Computed values

Within DFT (PBEsol), SnGe4SeTe4 [No. 160] (+0.75% uniaxial strain parallel to [0001]) is found to have a unit-cell edge length a of 4.163 Å, a lattice parameter c of 52.77 Å, a volumetric mass density of 6.281 g cm⁻³, a mean distance to the closest neighbouring atom of 2.834 Å, a minimum first-shell coordination distance d_min of Te of 2.832 Å and a first-shell Te bond distance (max.) of 3.130 Å. Ga3AlAs4 [No. 6] (-1% (001) biaxial strain) was studied in DFT (PBEsol), where its unit-cell edge length a equals 6.871 Å, its b-axis lattice constant equals 3.975 Å, its lattice parameter c equals 13.27 Å, its volumetric mass density equals 4.912 g cm⁻³, its mean distance to the closest neighbouring atom equals 2.443 Å and its minimum first-shell coordination distance d_min of As equals 2.439 Å. Within DFT (PBEsol), Mn2PtGa [Pmmm] (-1% uniaxial strain along [010]) is found to have a unit-cell edge length a of 2.756 Å, a b-axis lattice constant of 3.717 Å, a lattice parameter c of 5.274 Å, a volumetric mass density of 11.52 g cm⁻³, a mean distance to the closest neighbouring atom of 2.630 Å and a minimum first-shell coordination distance d_min of Mn of 2.622 Å. When Na2ZnBr4 (Pnma) is measured, a = 14.463, b = 8.53, c = 6.766 Å (diffraction, on the paper's own axes). Na2ZnBr4 [Pnma] (+0.8% biaxial strain in the (001) plane) was studied in DFT (PBEsol), where its unit-cell edge length a equals 14.54 Å, its b-axis lattice constant equals 8.594 Å, its lattice parameter c equals 6.660 Å, its volumetric mass density equals 3.440 g cm⁻³, its mean distance to the closest neighbouring atom equals 2.555 Å and its minimum first-shell coordination distance d_min of Na equals 2.924 Å. In experiments on Sr2ZnWO6 (P21/c), a = 5.632 Å (powder XRD, on the paper's own axes). monoclinic Sr2ZnWO6 was studied in DFT (PBEsol), where its unit-cell edge length a equals 5.613 Å, its b-axis lattice constant equals 5.607 Å, its lattice parameter c equals 9.694 Å, its volumetric mass density equals 6.944 g cm⁻³, its mean distance to the closest neighbouring atom equals 2.058 Å and its ∠(a, c) of the conventional cell equals 125.3 deg. Au2ZnSiS4 [No. 121] (under 4 GPa) was studied in DFT (r2SCAN), where its unit-cell edge length a equals 5.188 Å, its lattice parameter c equals 11.61 Å, its volumetric mass density equals 6.543 g cm⁻³ and its mean distance to the closest neighbouring atom equals 2.237 Å. Within DFT (PBEsol), K4PbI6 [No. 55] is found to have a unit-cell edge length a of 9.886 Å, a b-axis lattice constant of 20.01 Å, a lattice parameter c of 4.511 Å, a volumetric mass density of 4.188 g cm⁻³, a mean distance to the closest neighbouring atom of 3.348 Å and a minimum first-shell coordination distance d_min of Pb of 3.211 Å. Within DFT (r2SCAN), Zr2TiGeO8 [No. 8] is found to have a unit-cell edge length a of 11.74 Å, a b-axis lattice constant of 3.876 Å, a lattice parameter c of 7.399 Å, a volumetric mass density of 4.550 g cm⁻³, a mean distance to the closest neighbouring atom of 1.888 Å and a ∠(a, c) of the conventional cell of 110.9 deg. MnFeNi [No. 107] was studied in DFT (PBE) (remark: not the ground state), where its unit-cell edge length a equals 2.444 Å, its lattice parameter c equals 11.14 Å, its volumetric mass density equals 8.462 g cm⁻³, its mean distance to the closest neighbouring atom equals 2.444 Å, its minimum first-shell coordination distance d_min of Ni equals 2.444 Å and its first-shell Ni bond distance (max.) equals 2.535 Å. Within DFT (PBEsol), LaIr3GeSi [No. 191] is found to have a unit-cell edge length a of 5.600 Å, a lattice parameter c of 7.511 Å, a volumetric mass density of 13.29 g cm⁻³ and a mean distance to the closest neighbouring atom of 2.580 Å. Cu3Ag3Sn2 [No. 99] (-3% (001) biaxial strain) was studied in DFT (r2SCAN), where its unit-cell edge length a equals 3.193 Å, its lattice parameter c equals 13.02 Å, its volumetric mass density equals 9.403 g cm⁻³, its mean distance to the closest neighbouring atom equals 2.721 Å, its minimum first-shell coordination distance d_min of Sn equals 2.788 Å and its first-shell Sn bond distance (max.) equals 3.806 Å. Ga3N2As [No. 119] was studied in DFT (PBE), where its unit-cell edge length a equals 3.507 Å, its lattice parameter c equals 14.75 Å, its volumetric mass density equals 5.712 g cm⁻³, its mean distance to the closest neighbouring atom equals 2.094 Å, its minimum first-shell coordination distance d_min of Ga equals 2.028 Å and its first-shell Ga bond distance (max.) equals 2.050 Å. Within DFT (PBEsol), Co3SeSn2S [No. 160] is found to have a unit-cell edge length a of 5.324 Å, a lattice parameter c of 13.26 Å, a volumetric mass density of 8.042 g cm⁻³ and a mean distance to the closest neighbouring atom of 2.305 Å. Within DFT (PBE), Y4Mn3Ga16 [No. 123] is found to have a unit-cell edge length a of 6.074 Å and a lattice parameter c of 11.36 Å. Ba2PbHf3O9 [No. 123] was studied in DFT (PBE), where its unit-cell edge length a equals 4.186 Å, its lattice parameter c equals 12.55 Å, its volumetric mass density equals 8.769 g cm⁻³, its mean distance to the closest neighbouring atom equals 2.260 Å, its minimum first-shell coordination distance d_min of Pb equals 2.943 Å and its first-shell Pb bond distance (max.) equals 2.960 Å. Within DFT (PBEsol), In6P5Sb [No. 8] (-1% uniaxial strain parallel to [100]) is found to have a unit-cell edge length a of 18.25 Å, a b-axis lattice constant of 4.241 Å, a lattice parameter c of 8.508 Å, a volumetric mass density of 5.003 g cm⁻³, a mean distance to the closest neighbouring atom of 2.562 Å and a minimum first-shell coordination distance d_min of P of 2.533 Å. Within PBE+D3(BJ), WReS3Te [No. 156] is found to have a unit-cell edge length a of 3.293 Å, a lattice parameter c of 12.23 Å, a volumetric mass density of 8.589 g cm⁻³ and a mean distance to the closest neighbouring atom of 2.455 Å. Experimentally, WP2 (Cmc21) has a = 3.168, b = 11.165, c = 4.975 Å (295 K, X-ray diffraction, on the paper's own axes). Experimentally, unstrained WP2 (MoP2 type, Cmc21) has a density of 9.17 g/cm³. WP2 [No. 36] (-1.2% uniaxial strain parallel to [100]) was studied in DFT (LDA), where its unit-cell edge length a equals 3.096 Å, its b-axis lattice constant equals 11.10 Å, its lattice parameter c equals 4.952 Å, its volumetric mass density equals 9.593 g cm⁻³, its mean distance to the closest neighbouring atom equals 2.255 Å and its minimum first-shell coordination distance d_min of W equals 2.455 Å. Within rev-vdW-DF2, SnGe3Se4 [Pm] is found to have a unit-cell edge length a of 4.416 Å, a b-axis lattice constant of 3.963 Å, a lattice parameter c of 11.21 Å, a volumetric mass density of 5.521 g cm⁻³, a mean distance to the closest neighbouring atom of 2.614 Å and a ∠(a, c) of the conventional cell of 90.41 deg. In experiments on unstrained FePt3 (isoferroplatinum, Pm-3m), the density is 18.42 g/cm³ (calculated from X-ray cell). FePt3 [P4/mmm] (-1.6% uniaxial strain along [001]) was studied in DFT (PBEsol), where its unit-cell edge length a equals 3.891 Å, its lattice parameter c equals 3.764 Å, its volumetric mass density equals 18.68 g cm⁻³, its mean distance to the closest neighbouring atom equals 2.707 Å, its minimum first-shell coordination distance d_min of Pt equals 2.707 Å and its first-shell Pt bond distance (max.) equals 2.751 Å. Na4SeSO8 [F222] (-1.2% uniaxial strain along [100]) was studied in DFT (r2SCAN), where its unit-cell edge length a equals 5.912 Å, its b-axis lattice constant equals 9.956 Å, its lattice parameter c equals 12.45 Å, its volumetric mass density equals 3.001 g cm⁻³, its mean distance to the closest neighbouring atom equals 1.783 Å and its minimum first-shell coordination distance d_min of Na equals 2.291 Å. Within DFT (PBE), PtPdGe2 [Pmn21] (+1% uniaxial strain along [100]) is found to have a unit-cell edge length a of 3.731 Å, a b-axis lattice constant of 5.794 Å, a lattice parameter c of 6.213 Å, a volumetric mass density of 11.05 g cm⁻³, a mean distance to the closest neighbouring atom of 2.512 Å and a minimum first-shell coordination distance d_min of Pd of 2.505 Å. Within DFT (r2SCAN), CuPt-ordered In2PAs (+3% (10-10) biaxial strain) is found to have a unit-cell edge length a of 4.213 Å, a lattice parameter c of 21.44 Å, a volumetric mass density of 4.950 g cm⁻³, a mean distance to the closest neighbouring atom of 2.607 Å, a minimum first-shell coordination distance d_min of As of 2.634 Å and a first-shell As bond distance (max.) of 2.698 Å. In the lab, Sn2SbS2I3 (Cmcm) shows a = 4.272, b = 14.075, c = 16.46 Å (powder X-ray diffraction, on the paper's own axes). In the lab, unstrained Sn2SbS2I3 (orthorhombic, Cmcm) shows a density of 5.44 g/cm³ (X-ray density). Within rev-vdW-DF2, Sn2SbS2I3 [No. 63] (+3% (010) biaxial strain) is found to have a unit-cell edge length a of 4.408 Å, a b-axis lattice constant of 13.74 Å, a lattice parameter c of 16.51 Å, a volumetric mass density of 5.339 g cm⁻³, a mean distance to the closest neighbouring atom of 2.919 Å and a minimum first-shell coordination distance d_min of S of 2.629 Å. In the lab, unstrained InN (P63mc) shows a = 3.533, c = 5.693 Å (300 K). In the lab, unstrained InN (wurtzite, P63mc) shows a density of 6.88 g/cm³ (300 K). wurtzite InN (+1.5% (0001) biaxial strain) was studied in DFT (PBEsol), where its unit-cell edge length a equals 3.592 Å, its lattice parameter c equals 5.647 Å, its volumetric mass density equals 6.781 g cm⁻³, its mean distance to the closest neighbouring atom equals 2.173 Å, its minimum first-shell coordination distance d_min of In equals 2.173 Å and its first-shell In bond distance (max.) equals 2.173 Å. WMoO6 [Pm] (+1% biaxial strain in the (001) plane) was studied in rev-vdW-DF2, where its unit-cell edge length a equals 3.880 Å, its b-axis lattice constant equals 3.777 Å, its lattice parameter c equals 7.190 Å, its volumetric mass density equals 6.099 g cm⁻³, its mean distance to the closest neighbouring atom equals 1.790 Å and its minimum first-shell coordination distance d_min of Mo equals 1.678 Å. Experimentally, BaMgSi (P4/nmm) has a = 4.61, c = 7.87 Å (anti-PbFCl type) and a density of 3.81 g/cm³ (anti-PbFCl type, directly measured density). Within DFT (PBEsol), BaMgSi [P4/nmm] is found to have a unit-cell edge length a of 4.589 Å, a lattice parameter c of 7.753 Å, a volumetric mass density of 3.859 g cm⁻³ and a mean distance to the closest neighbouring atom of 3.002 Å. Experimentally, unstrained WO3 (monoclinic, P21/c) has a density of 7.2 g/cm³. Experimentally, unstrained WO3 (α (tetragonal), P4/nmm) has a = 5.25, c = 3.915 Å (phase stable 720 to 900 C). Within DFT (PBE), α-WO3 [No. 129] (-3% (110) biaxial strain) is found to have a unit-cell edge length a of 5.299 Å, a lattice parameter c of 3.864 Å, a volumetric mass density of 7.100 g cm⁻³, a mean distance to the closest neighbouring atom of 1.829 Å, a minimum first-shell coordination distance d_min of O of 1.769 Å and a first-shell O bond distance (max.) of 1.922 Å. Within DFT (PBE), In6AlBN2P6 [No. 44] (+2.25% uniaxial strain parallel to [010]) is found to have a unit-cell edge length a of 7.725 Å, a b-axis lattice constant of 7.985 Å, a lattice parameter c of 10.92 Å, a volumetric mass density of 4.636 g cm⁻³, a mean distance to the closest neighbouring atom of 2.187 Å and a minimum first-shell coordination distance d_min of N of 2.208 Å. In the lab, unstrained GeBi4Te7 (P-3m1) shows a = 4.356, c = 23.928 Å (powder X-ray diffraction). In the lab, unstrained GeBi4Te7 (hexagonal, P-3m1) shows a density of 7.61 g/cm³. GeBi4Te7 [No. 164] (-1.5% (0001) biaxial strain) was studied in rev-vdW-DF2, where its unit-cell edge length a equals 4.329 Å, its lattice parameter c equals 24.49 Å, its volumetric mass density equals 7.527 g cm⁻³, its mean distance to the closest neighbouring atom equals 3.068 Å, its minimum first-shell coordination distance d_min of Ge equals 3.007 Å and its first-shell Ge bond distance (max.) equals 3.007 Å. Nb2WMoS8 [No. 25] (-2% (010) biaxial strain) was studied in r2SCAN+D3(BJ), where its unit-cell edge length a equals 3.195 Å, its b-axis lattice constant equals 12.24 Å, its lattice parameter c equals 5.536 Å, its volumetric mass density equals 5.540 g cm⁻³, its mean distance to the closest neighbouring atom equals 2.406 Å and its minimum first-shell coordination distance d_min of W equals 2.395 Å. Within DFT (PBEsol), CoAl2 [P-3m1] is found to have a unit-cell edge length a of 2.759 Å, a lattice parameter c of 6.063 Å, a volumetric mass density of 4.691 g cm⁻³ and a mean distance to the closest neighbouring atom of 2.428 Å.